First-principles data

1. orthorhombic CaPbHf2O6 [Amm2]: HSE06@PBE computed minimum direct energy gap 4.549 eV
2. orthorhombic TaWRu2 [Pmmm], at a pressure of 10 GPa: AM05 electronic DOS in a window of about ±0.2 eV centered on the Fermi energy 1.009 states/eV per atom, average Fermi velocity 4.419 10⁵ m/s
3. double perovskite Ba2CaMoO6: PBE frequency of the lowest Γ-point optical mode (negative values denote imaginary frequencies) -93.82 cm⁻¹, mean high-frequency relative permittivity 4.784, n_avg (long-wavelength limit, mean over directions) 2.187, linear birefringence (e-ray index minus o-ray index) 0.000
4. monoclinic NaTlV2O6 [C2/c]: r2SCAN largest on-site spin moment 0.000 μB
5. tetragonal BaSe2 [I4/mmm]: PBEsol frequency of the lowest Γ-point optical mode (negative values denote imaginary frequencies) 49.37 cm⁻¹
6. monoclinic In2SeS [Pm]: PBE+D3(BJ) computed minimum direct energy gap 0.488 eV
7. Hf3TiSSe7, sheet: PBEsol (remark: doubtful: the gap is so narrow that the bands may be crossed or inverted) computed minimum direct energy gap 0.070 eV
8. monoclinic WO3 [P21/c], +2% uniaxial strain along [010]: PBEsol computed minimum direct energy gap 1.378 eV; vs lab value: unstrained WO3 (P21/c): smallest direct gap 3.5 eV (direct optical gap, photoelectrochemical)
9. tetragonal NaAgO [I4/mmm], initialized in the I-4m2 phase: LDA mean atomic volume 16 A^3/atom; vs lab value: volume 17.43 Å³/atom (diffraction)
10. Lu2Ge2O5 [P-3m1]: HSE06@PBE computed band gap 1.6 eV
11. tetragonal KLaGeO4 [P4/nmm]: r2SCAN mean atomic volume 14 A^3/atom
12. CaPb3I8, 2D slab, +0.75% equibiaxial in-plane strain: r2SCAN+rVV10 frequency of the lowest Γ-point optical mode (negative values denote imaginary frequencies) 25.42 cm⁻¹
13. orthorhombic InAl6Sb5As2 [Imm2]: r2SCAN directional harmonic mean hole mass ⟨1/mh*⟩⁻¹ 0.193 m_0
14. orthorhombic Ta2O5 [Pmmn], +2.25% biaxial strain parallel to (001), zero out-of-plane strain: PBEsol directional harmonic mean hole mass ⟨1/mh*⟩⁻¹ 2.266 m_0, elastic strain energy 23.30 meV atom⁻¹, average in-plane stress (tensile positive) 11.76 GPa
15. hexagonal BP [P-6m2]: GFN1-xTB (tight binding) mean atomic volume 11 A^3/atom; vs lab value: BP (F-43m): volume 11.68 Å³/atom (diffraction)
16. rhombohedral CdInAlO4 [R3m]: r2SCAN (remark: doubtful: it includes the strain energy of another functional's geometry) formation energy from the elements -2.1 eV atom⁻¹
17. tetragonal MnAl2Te4 [I-42m], [001], [100] shear strain component = +5.4%: PBE avg. NN distance rNN 2.663 Å, shortest Mn–X distance (X in the first shell) 2.704 Å, distance from manganese to the furthest atom in its first coordination sphere 2.727 Å
18. Mn2GaAlPb2 [P4mm]: PBEsol mean atomic volume 18 A^3/atom
19. monoclinic LiFeP2O7 [P2_1]: PBEsol largest on-site spin moment 4.070 μB; vs lab value: ordered moment 4.6 μB (for Fe, at 1.5 K)
20. trigonal Cd2SSe [P3m1], uniaxially strained by +1% along [0001]: WC computed band gap 0.5 eV
21. trigonal Li13Sn5 [P-3m1], at a pressure of 3 GPa: r2SCAN electronic DOS in a window of about ±0.4 eV centered on the Fermi energy 0.167 states/eV per atom
22. orthorhombic MgZnO2 [Cmmm], ε_biax = +1.6% in the (001) plane: PBE (remark: without LO-TO splitting) maximum zone-center phonon frequency (no LO-TO splitting) 568 cm⁻¹
23. monoclinic ZrTiS2Se2 [Pm], ε_biax = +1.2% in the (100) plane: LDA (remark: doubtful) electronic DOS in a window of about ±0.2 eV centered on the Fermi energy 0.131 states/eV per atom
24. Si2N2O [Cmc21], +2% uniaxial strain along [001]: MS2 computed band gap 5.3 eV